Computed values

[DFT (r2SCAN)] BaSn2O5 in No. 166: magnetization M = 0.0 μ_B/atom
[DFT (r2SCAN)] Ag2RuCO2F6(1-11) slab in No. 2: surface formation energy = 0.1 J m⁻²
[DFT (r2SCAN)] LiHoCdP2 in No. 129: mass density = 5.67 g/cm^3, decomposition energy ΔE_d (compound minus competing phases) = 160 meV per atom, electronic density of states at the Fermi level N(E_F) = 0.01 per eV per atom
[HSE06+D3] Te2SO7 in Pmn21: magnetization M = 0.0 μ_B/atom
[DFT (r2SCAN)] Ba5YO6 in C2/m: volume per atom = 20 Å³/atom
[DFT (r2SCAN)] Ca7Ni13 in No. 187 (remark: the magnetic order is undecided): maximum on-site magnetic moment = 0.35 Bohr magnetons, spontaneous magnetization = 0.07 T, absolute value of the spin polarization at E_F = 23 %, energy of the lowest non-ferromagnetic order relative to the ferromagnetic state = 0.0 meV per magnetic atom
[HSE06+D3] Zn4BeTe5 in No. 160: volume per atom = 26 Å³/atom
[r2SCAN+rVV10] CsNdCdTe3 in No. 63: volume per atom = 38 Å³/atom; vs lab value: volume = 38.20 Å³/atom (293 K, diffraction)
[DFT (r2SCAN)] FeB-type manganese monoboride: mass density = 6.56 g/cm^3, decomposition energy ΔE_d (compound minus competing phases) = -81 meV per atom, cohesive energy (E_coh) = 5.18 eV atom⁻¹, electronic density of states at the Fermi level N(E_F) = 0.19 per eV per atom; vs lab value: density = 6.45 g/cm³ (orthorhombic)
[DFT (r2SCAN)] HfO2 in P21/m: formation energy = -3.8 eV atom⁻¹; vs lab value: HfO2 (phase not stated): formation enthalpy = -1136 kJ/mol
[DFT (r2SCAN)] YTi4Mn2(001) slab in No. 139: surface formation energy = 1.3 J m⁻²
[DFT (r2SCAN)] Ti5Mn2Pd3(10-14) slab in No. 166: surface formation energy = 1.9 J m⁻²